- trigonal HgPbSSe (No. 156): DFT (LDA) atomic volume 31.4 Å³ per atom
- monoclinic In4Ga3AlN8 (No. 6): DFT (PBE) atomic volume 13.7 Å³ per atom
- rhombohedral InWO2 (No. 166): DFT (PBEsol) atomic volume 13.1 Å³ per atom
- orthorhombic TaV2CN2 (No. 38): DFT (r2SCAN) atomic volume 9.6 Å³ per atom
- cubic CaMnO3 (No. 221), external pressure of 5 GPa: PET-OMat-S (machine-learned potential) atomic volume 10.6 Å³ per atom
- Pb2ZrTiO6 (P4/mmm): SevenNet-0 (machine-learned potential) atomic volume 13.8 Å³ per atom
- monoclinic Rb6V2O7 (No. 14): PBE+U atomic volume 21.8 Å³ per atom
- Nb (Im-3m): GFN1-xTB (tight binding) atomic volume 19.1 Å³ per atom; vs lab value: volume 18.56 Å³/atom (diffraction)
- NaAgIn2S4 (C2/m), at 3 GPa: DFT (PBEsol) atomic volume 19.3 Å³ per atom
- rhombohedral Ga2TeS (No. 166): WC atomic volume 20.9 Å³ per atom
- rhombohedral TlAsF6 (No. 148): PET-MAD-S 1.6 (machine-learned potential) atomic volume 15.2 Å³ per atom
- monoclinic TaVMoSi6 (No. 3): PET-MAD-S 1.6 (machine-learned potential) atomic volume 13.3 Å³ per atom